Calculated properties

We ran LAK on ZrHfSrEuO₆ (#216) and found that its magnetization M is 0.70 μB/atom.

When gamma-Si3N4 (Fd-3m) (+1.6% biaxial strain in the (001) plane, other dimensions held) is calculated with HSE06@PBE, the computed minimum direct band gap is 4.481 eV. In experiments on unstrained Si3N4 (cubic spinel, Fd-3m), the band gap is 4.8 eV (powder, soft X-ray absorption and emission spectroscopy).

We ran PBE+D3(BJ) on AgGaSSe (P-6m2) and found that its N(E) within ~0.2 eV of E_F is 0.417 states/eV per atom.

When Pb₂SbVO₆ (#38) (+1% [010] uniaxial strain) is calculated with PBEsol, the cell volume per atom is 13.0 Å^3/atom.

When Al₃As₂PO₁₂ (#5) (uniaxially strained by +1.6% along [001], zero transverse strain) is calculated with CHGNet 0.3.0 (machine-learned potential), the strain energy per atom is 0.608 meV atom⁻¹ and the uniaxial stress σ (positive in tension) is 0.862 GPa.

When InGaSe2 (R3m) (-1% biaxial strain in the (0001) plane) is calculated with PBE+D3(BJ), the out-of-plane strain normal to (0001) is 0.668 %.

We ran MACE-MPA-0 (machine-learned potential) on HfGeO₄ (hafnium germanate) (#65) ((010) in-plane biaxial strain of -1.6%) and found that its strain energy per atom is 10.75 meV atom⁻¹ and its mean biaxial stress (tension positive) is -9.964 GPa.

When BaSrSi4 (P2/m) (+0.75% biaxial strain in the (010) plane) is calculated with PET-MAD-S 1.6 (machine-learned potential), the strain energy per atom is 0.823 meV atom⁻¹ and the mean biaxial stress (tension positive) is 0.700 GPa.

When wurtzite gallium nitride (#186) ((0001) in-plane biaxial strain of +1%) is calculated with PBEsol, the unit cell dimension a is 3.213 angstrom, the unit-cell edge length c is 5.159 angstrom, the calculated density is 6.028 g cm⁻³, the average distance from each atom to its closest neighbor is 1.956 angstrom, the shortest bond length from Ga to its first coordination sphere is 1.956 angstrom and the longest center-to-vertex distance in the Ga coordination polyhedron is 1.957 angstrom. As measured, unstrained GaN (hexagonal, P63mc) has a = 3.18, c = 5.17 Å (300 K) and a density of 6.1 g/cm³ (293 K).

We ran PBEsol on BaTiO3 (Amm2) (-2.4% biaxial strain in the (001) plane, other dimensions held) and found that its strain energy per atom is 19.95 meV atom⁻¹ and its mean biaxial stress (tension positive) is -10.77 GPa.

When Nb₃VTa₂C₆ (#12) ((100) in-plane biaxial strain of +0.75%) is calculated with PET-OMAD-S (machine-learned potential), the cell volume per atom is 10.8 Å^3/atom.

We ran PBE on Nb₅C₂N₃ (#166) (at a pressure of 8 GPa) and found that its N(E) within ~0.2 eV of E_F is 0.426 states/eV per atom.

We ran PET-MAD-S 1.6+D3(BJ) (machine-learned potential) on ordered Ge₂.₅Si₀.₅N₄ (#166) ((112̄0) in-plane biaxial strain of +1.5%) and found that its strain energy per atom is 7.776 meV atom⁻¹ and its mean biaxial stress (tension positive) is 8.506 GPa.

When GeInSbSe₄ (#119) is calculated with PBE, the N(E) within ~0.2 eV of E_F is 0.216 states/eV per atom.

We ran non-SCC DFTB (tight binding) on 21R-silicon carbide and found that its cell volume per atom is 10.5 Å^3/atom. As measured, SiC (P3m1) has a volume of 10.34 Å³/atom (diffraction).

We ran PBEsol on monoclinic NiP2 (C2/c) and found that its computed minimum direct band gap is 0.268 eV. Measurements on NiP2 (C2/c) find a band gap of 0.5 eV (monoclinic, polycrystal, thermal gap, extrapolated to 0 K, resistivity versus temperature).

We ran LDA on MgGaInO₄ (#160) (sheared by +1.2% between the [11̄00] and [0001] axes) and found that its computed band gap E_g is 2.31 eV.

We ran PET-OMAD-S (machine-learned potential) on ordered Ta₀.₂₅Nb₀.₇₅P (#6) (uniaxially strained by +1% along [001], zero transverse strain) and found that its strain energy per atom is 1.117 meV atom⁻¹ and its uniaxial stress σ (positive in tension) is 2.245 GPa.

When W₃Ta (#225) is calculated with MACE-MPA-0 (machine-learned potential), the cell volume per atom is 16.5 Å^3/atom.

We ran PBE on D0a Ni₃Ta and found that its cell volume per atom is 12.4 Å^3/atom. Experimentally, it has a volume of 12.34 Å³/atom (diffraction).

We ran MACE-MPA-0 (machine-learned potential) on TaLa₃O₇ (#65) ((001) in-plane biaxial strain of -0.5%) and found that its strain energy per atom is 0.514 meV atom⁻¹ and its mean biaxial stress (tension positive) is -1.066 GPa.

We ran MACE-MPA-0 (machine-learned potential) on TiNbO₄ (#14) and found that its ΔE_f is -2.88 eV/atom.

When GaB₄P₅ (#8) is calculated with PBE+D3(BJ) (remark: doubtful), the hole effective mass (harmonic mean over directions) is 0.313 m_0.

When HfVSi₂ (#47) is calculated with PBEsol, the N(E) within ~0.2 eV of E_F is 0.725 states/eV per atom and the average Fermi velocity is 3.934 10⁵ m/s.